When Rh2Sn3Pb (Fmm2) is calculated with rev-vdW-DF2, the near-Fermi-level density of states (DOS, window half-width ≈ 0.2 eV) is 0.423 states/eV per atom.

We ran HSE06 on SrIrAs (P63/mmc, No. 194) and found that its calculated bandgap is 0.0 eV.

When ZnPd2Cu (Fm-3m) (-0.8% biaxial strain in the (110) plane) is calculated with r2SCAN+SOC, the V/N is 13 Å³ per atom.

We ran HSE06 on NbAs (R3m, No. 160) and found that its calculated bandgap is 0.0 eV. When NbAs (I41md) is measured, the band gap is 0 eV (a metal, no gap).

When Ga3Al2BAs6 (P3m1, No. 156) is calculated with HISS, the calculated smallest valence-to-conduction band gap at the same k-point is 1.116 eV.

When TiNb2Ru (F-43m, No. 216) (pressurized to 9 GPa) is calculated with N12, the wavenumber of the lowest-lying optical phonon at the Brillouin zone centre (negative if imaginary) is 195.5 cm⁻¹.

When GaAl5SbAs5 (P3m1, No. 156) ((0001) in-plane biaxial strain of -3%) is calculated with r²SCAN, the E_strained − E_unstrained is 23.32 meV/atom and the mean in-plane stress σ_∥ (positive = tensile) is -5.448 GPa.

When MgCu2GeTe3Se (Cm, No. 8) is calculated with r²SCAN, the density is 5.293 g cm⁻³, the mean nearest-neighbour (NN) spacing is 2.504 Å, the length of lattice vector a is 8.565 Å, the lattice parameter b is 8.570 Å, the cell length c is 7.228 Å and the lattice parameter β (conventional cell) is 125.8 °.

When VMo3 (Fm-3m) is calculated with PET-OMAD-S (machine-learned potential), the formation energy is -0.1 eV per atom.

We ran BEEF-vdW on TiMoN (P4/nmm, No. 129) and found that its calculated bandgap is 0.0 eV.

When Sr4SnGeO8 (C2/m, No. 12) is calculated with LDA (remark: doubtful), the direction-averaged hole mass m_h (harmonic mean) is 1.372 m₀.

We ran MACE-MPA-0 (machine-learned potential) on MgY2Rh (P4/mmm) and found that its V/N is 24 Å³ per atom.

We ran r²SCAN on SrSn2Ge2 (P-3m1) and found that its formation energy is -0.3 eV per atom.

We ran HSE06 on HfV5Sn2 (P-4m2, No. 115) and found that its calculated bandgap is 0.0 eV.

We ran DD-r2SCANH on HfSnO4 (Cmmm, No. 65) (+1% (001) biaxial strain, out-of-plane dimension fixed) and found that its calculated bandgap is 4.9 eV.

We ran r²SCAN on ScSbSe (I4/mmm) (remark: doubtful: the k-mesh, or the interpolation on it, may be too coarse) and found that its near-Fermi-level density of states (DOS, window half-width ≈ 0.2 eV) is 0.055 states/eV per atom.

We ran vdW-DF on Mg2ZrO4 (Imma, No. 74) and found that its V/N is 13 Å³ per atom.

We ran r2SCAN+D3(BJ) on Hf2TiSe3Te3 (P3m1) (at 2 GPa) and found that its near-Fermi-level density of states (DOS, window half-width ≈ 0.2 eV) is 0.241 states/eV per atom.

When Na3BiSe4 (Cmmm) is calculated with r²SCAN (remark: doubtful: it relaxed to a cell whose proportions differ from the given one's by over 8%), the B_0 is 31 GPa.

We ran PET-OMat-S+D3(BJ) (machine-learned potential) on CdZn5O6 (P3m1, No. 156) and found that its V/N is 13 Å³ per atom.

We ran MN12-SX on AlB2-type HfB2 (P6/mmm) (+3% uniaxial strain along [11-20], other dimensions held) and found that its calculated bandgap is 0.0 eV. Measurements on unstrained HfB2 (P6/mmm) find a band gap of 0 eV (a metal, no gap).

We ran PBEsol on BeZnCd4S6 (Cm, No. 8) and found that its V/N is 22 Å³ per atom.

We ran PBEsol on Cd2Hg2ZnS5 (Cm) and found that its V/N is 24 Å³ per atom.

We ran r²SCAN on Sc2CrN3 (I4/mmm, No. 139) (remark: not the ground state) and found that its calculated bandgap is 0.0 eV.

When HfNb3N4 (I4/mmm) is calculated with PBEsol, the near-Fermi-level density of states (DOS, window half-width ≈ 0.2 eV) is 0.459 states/eV per atom.

When TiV2Rh9 (P-3m1, No. 164) is calculated with PET-OMAD-S (machine-learned potential), the formation energy is -0.5 eV per atom.

We ran MACE-MPA-0 (machine-learned potential) on La2CoRhSi6 (Amm2, No. 38) and found that its formation energy is -0.8 eV per atom.

When BaSrNCl (R3m, No. 160) is calculated with PBEsol+D3(BJ), the V/N is 24 Å³ per atom.

We ran HSE06 on Os4Si3Ge (R3, No. 146) and found that its elastic-constant Debye temperature T_D is 375.4 K.

When LiRh2Al (Fm-3m, No. 225) (same cell size and shape as MnRh2Al) is calculated with LDA (remark: without LO-TO splitting), the top zone-centre optical mode is 437 cm⁻¹.

When fluorite-type Al2Cu (Fm-3m) is calculated with PET-OMAD-S (machine-learned potential), the modulus of rigidity (Hill average) is 53.57 GPa, the E_VRH is 136.1 GPa, the energy difference ΔE with respect to the I4/mcm phase is -4.61 meV/atom, the ν (Hill average) is 0.271, the longitudinal acoustic velocity (polycrystalline average) is 6.406 km s⁻¹ and the shear sound speed (polycrystalline) is 3.592 km s⁻¹. Experiment gives Al2Cu (I4/mcm) a shear modulus of 41.4 GPa (4.2 K, ultrasonic pulse-echo) and a Poisson's ratio of 0.34. Experiment gives Al2Cu (body-centred tetragonal, I4/mcm) a Young's modulus of 105 GPa.

When Cu2ZnGeTe4 (I-4, No. 82) is calculated with HSE06, the V/N is 28 Å³ per atom.